GGA-PBE run on Tl2CrMnCl6 (space group P4/mmm), -2% uniaxial strain along [100] finished: DOS within ~0.2 eV of EF = 0.096 states/eV per atom, spin polarisation near the Fermi level = 93.92 %, largest atomic spin magnetic moment = 4.336 μ_B, strain energy = 2.013 meV per atom, uniaxial normal stress (compression negative) = -1.141 GPa
GGA-PBEsol run on yttrium monoaluminate (YAlO3) (space group I4/mcm) finished: conduction-band effective mass = 0.62 m_0
AM05 run on VCrP8 (space group C2) finished: DOS within ~0.2 eV of EF = 0.297 states/eV per atom
PET-OMat-S (machine-learned potential) run on hcp osmium, uniaxially strained by +2% along [11-20] finished: atomic volume = 15 Å3/atom [measured: unstrained Os (P63/mmc): volume = 13.99 Å³/atom (diffraction)]
GGA-PBEsol run on TiZr2HfO8 (space group I-4), uniaxially strained by +3% along [001] finished: length of lattice vector a = 4.987 Å, lattice parameter c = 10.67 Å, density ρ = 6.717 g/cc, mean NN distance = 1.967 Å, shortest bond length from Hf to its first coordination sphere = 2.024 Å, maximum first-shell bond length around hafnium = 2.024 Å
PBE+D3(BJ) run on Hf2SSe3 (space group P-3m1), +2% (0001) biaxial strain, out-of-plane dimension fixed finished: calculated band gap = 0.5 eV [measured: unstrained Hf2SSe3 (alloy, P-3m1): band gap = 1.35 eV (300 K, optical absorption edge)]
SevenNet-0 (machine-learned potential) run on HfZr2TiSe8 (space group P-4m2) finished: C44 = 10.16 GPa, polycrystalline Poisson's ratio ν (Hill average) = 0.414, longitudinal sound speed in the polycrystalline material = 4.429 km/s, transverse acoustic velocity vT in polycrystalline form = 1.698 km/s, Debye temperature derived from elastic moduli = 200.9 K
GGA-PBE run on alpha-lithium aluminium oxide, -2.4% equibiaxial strain in (0001) (remark: without LO-TO splitting) finished: highest optical phonon frequency at Γ = 735 cm-1
GGA-PBEsol run on NaSr2SiI (space group P4mm) finished: min. optical phonon freq. at Γ (imag. as negative) = 42.22 cm-1
GGA-PBEsol run on Nb2WMoSe8 (space group Pmm2) (remark: doubtful) finished: DOS within ~0.4 eV of EF = 0.484 states/eV per atom
GGA-PBE run on cubic perovskite potassium zinc trifluoride finished: min. optical phonon freq. at Γ (imag. as negative) = 115.5 cm-1, direction-averaged optical dielectric constant = 2.352, mean long-wavelength refractive index = 1.534, birefringence Δn (ne − no) = 0.000 [measured: electronic permittivity = 2.17 (single crystal, infrared reflectivity at room temperature), refractive index = 1.53 (at 589 nm)]
GGA-PBE run on LaKO2 (space group R-3m), +1.2% equibiaxial strain in (10-10) finished: atomic volume = 19 Å3/atom [measured: unstrained LaKO2 (R-3m): volume = 18.49 Å³/atom (diffraction)]
r²SCAN run on Ti2Hf2S4TeSe3, nanosheet, uniaxial ε = -0.75% along the shortest lattice translation finished: strain energy = 0.532 meV per atom, σ2D (uniaxial, tensile positive) = -0.525 N/m
PET-OMat-S (machine-learned potential) run on Pb2AlIr3I2 (space group Imm2) (remark: doubtful: it includes the strain energy of another functional's geometry) finished: ΔHf = 0.1 eV per atom
r²SCAN run on CuCoTi2 (space group P4/mmm), +2% equibiaxial strain in (100) (remark: doubtful) finished: DOS within ~0.2 eV of EF = 0.765 states/eV per atom, Fermi velocity averaged over the Fermi surface = 3.107 10⁵ m/s, largest atomic spin magnetic moment = 1.444 μ_B
MACE-MPA-0+D3(BJ) (machine-learned potential) run on In4Se3S (space group P3m1), uniaxially strained by +0.5% along [1-100] finished: strain energy = 0.135 meV per atom, uniaxial normal stress (compression negative) = 0.293 GPa